Calculated properties

PET-OMAD-S (machine-learned potential) gives substitutional Mo on the Nb site in tantalum niobium carbide Ta5NbC6 in P-3m1 (1 out of 4) a substitution energy E_sub of 1.51 eV. MACE-MPA-0 (machine-learned potential) gives neutral Pt on the Ni site in cobalt platinum nickel silicide CoPtNiSi3 in R3m (24-atom host supercell, chemical potentials taken from the elemental phases) an E_form of -0.25 eV. HISS gives Ni2Mn3O8 in C2/m a computed max. energy gap near E_F of 3.765 eV, a computed HOMO-LUMO energy gap ΔE_HL of 3.765 eV and a maximum local spin moment of 2.726 μ_B. HSE gives the Pb3SSe2(100) surface in P21/m (14.8 Å thick layer) a computed min. direct gap of 1.250 eV. r²SCAN gives a (101) slab of barium ruthenium arsenide BaRu2As2 (~8 Å thick, indexed on the ordered crystal's axes) a work function φ of 4.18 eV. LDA gives a (100) slab of barium ruthenium iridium arsenide BaRuIrAs2 (around 8 angstroms thick, outermost ruthenium swapped out for cobalt) a density of electronic states g(E) within roughly 0.2 eV on either side of the Fermi level of 0.471 states/eV per atom, a spin polarisation of the electronic states near the Fermi level of -31.89 % and a maximum local spin moment of 0.586 μ_B. LDA predicts that the (010) surface of CaAgGe2 in Pnma (10.8 Å film) has a work function φ of 3.69 eV. DD-RSH-CAM predicts that P substituting for Se (next to 3 Cd and 1 Mg) in MgCd5S2Se4 in R3 (1 in 8) (remark: doubtful) has a computed max. energy gap near E_F of 1.146 eV. r²SCAN predicts that a neutral N monovacancy (next to 3 Al and 1 Ga) in GaAl6BN8 in F-43m (32-atom host supercell, chemical potentials taken from the elemental phases) has an E_form of 5.50 eV. GAM gives the (10-10) surface of Y3NiAl3Ge2 in P-62m (17.9 Å film) a density of electronic states g(E) within roughly 0.2 eV on either side of the Fermi level of 0.430 states/eV per atom. r²SCAN gives a neutral O monovacancy (site 3 of 8) in ordered Hf0.5Ti0.5SiO4 in Cm (supercell size: 36 atoms) a net spin magnetic moment per cell of 2 μ_B. PET-OMat-S (machine-learned potential) gives the sodium rhodium selenide NaRhSe2 in R3m a bulk elastic modulus of 58 GPa. LDA predicts that the half-Heusler LiGaSi(110) surface (4.1 Å thick layer) has a computed electronic band gap of 0.00 eV. r²SCAN predicts that substitutional Hf on the Nb site in chromium tantalum niobium carbide CrTa2NbC4 in R3m (1 out of 4) has a density of electronic states g(E) within roughly 0.4 eV on either side of the Fermi level of 0.296 states/eV per atom, a spin polarisation of the electronic states near the Fermi level of 2.27 %, a net spin magnetic moment per cell of 9.155 μ_B and a maximum local spin moment of 2.281 μ_B. r²SCAN predicts that substitutional Fe on the Cr site in CrNi5Cu2 intermetallic in I4/mmm (1 out of 4) has a cell length a of 3.542 Å, a c-axis lattice parameter of 13.96 Å, an average nearest-neighbor distance at the 12-coordinate dopant site of 2.476 Å and a volume change per atom of 0.088 %. r²SCAN gives the Bi2Te2Se(001) surface in P21/m (11.9 Å thick layer) a computed min. direct gap of 0.622 eV. Experimentally, bulk Bi2Te2Se (R-3m) has a band gap of 0.29 eV (maximum of Bi2Te3-Bi2Se3 solid solutions, near this composition). MACE-MPA-0 (machine-learned potential) predicts that Bi substituting for Pd in TaPd in P4/nmm (1 in 16) has a substitution energy E_sub of 1.99 eV. r²SCAN+D3(BJ) gives a freestanding sheet of tungsten rhenium selenide WReSe4 in Pmmn (1 layer thick) a cleavage energy of 0.47 J m-2. r²SCAN predicts that neutral Pt on the Ag site in PtAu4Ag intermetallic in Cmmm (supercell size: 36 atoms) has a density of electronic states g(E) within roughly 0.4 eV on either side of the Fermi level of 0.303 states/eV per atom. GGA-PBEsol gives a (0001) slab of NbCo3 intermetallic (≈14-Å-thick layer) a density of electronic states g(E) within roughly 0.2 eV on either side of the Fermi level of 1.036 states/eV per atom, a spin polarisation of the electronic states near the Fermi level of -25.28 % and a maximum local spin moment of 1.075 μ_B. rMS-RPBEl gives a neutral Cu monovacancy (4-fold site) in lanthanum copper gallium germanide La2Cu3Ga4Ge in P-4m2 (supercell size: 40 atoms) a density of electronic states g(E) within roughly 0.4 eV on either side of the Fermi level of 0.406 states/eV per atom. r²SCAN gives the (100) surface of CaIrSn3 in I4mm (9.5 Å film) an average nearest-neighbor distance of 2.737 Å, a slab thickness between the outermost nuclei of 7.872 Å and a shortest interatomic distance of 2.537 Å. GGA-PBEsol predicts that MoGe2 in P6222 has a ΔE_f of -0.22 eV per atom. LAK predicts that the HfTi2SiO8(100) surface in Imm2 (9.6 Å thick layer) has an ionization potential (IP) of 7.73 eV. r²SCAN gives a neutral Ir monovacancy (9-fold site) in Sc5Ir3 intermetallic in P-1 (supercell size: 32 atoms) a density of electronic states g(E) within roughly 0.4 eV on either side of the Fermi level of 0.756 states/eV per atom. LDA+U predicts that substitutional Mo on the As site in Co2AsO4Cl in P21/m (1 out of 4) has a net spin magnetic moment per cell of 23 μ_B and a maximum local spin moment of 2.695 μ_B. LDA predicts that a (010)-oriented surface of Ag6ZnGa5 intermetallic in C2/m (13.1 Å thick layer) (remark: doubtful: it includes the strain energy of another functional's geometry) has a surface energy of 0.94 J m-2. optB88-vdW predicts that the ε-Au3In(001) surface (20.5 Å thick layer) has a density of electronic states g(E) within roughly 0.2 eV on either side of the Fermi level of 0.304 states/eV per atom. PBEsol+D3(BJ) gives a neutral Se monovacancy (site 2 of 3) in a sheet of ordered In2SSe1.5Te0.5 (supercell size: 20 atoms) (remark: doubtful) a conduction band minimum below the vacuum level of 5.34 eV. vdW-DF2 predicts that substitutional Ir on the Sr site in strontium tin oxide Sr2SnO4 in P42/ncm (1 out of 8) has a computed max. energy gap near E_F of 0.433 eV and a computed HOMO-LUMO energy gap ΔE_HL of 0.278 eV. Experiment gives undoped Sr2SnO4 (Cmce) an optical gap of 4.6 eV (roughly, at an unstated temperature, by optical absorption). r²SCAN gives a (001) slab of europium vanadium oxide EuVO4 (around 11 angstroms thick, outermost oxygen swapped out for sulfur) a density of electronic states g(E) within roughly 0.2 eV on either side of the Fermi level of 0.483 states/eV per atom, a spin polarisation of the electronic states near the Fermi level of 85.34 % and a maximum local spin moment of 6.471 μ_B. GGA-PBEsol gives a (001)-oriented surface of zinc tungsten oxide Zn2WO4 in C2/c (4.3 Å thick layer) (remark: doubtful: the cells may differ in a second way, such as a distortion that only some of them made, so their differences needn't come from the stated change) a surface energy of 0.84 J m-2.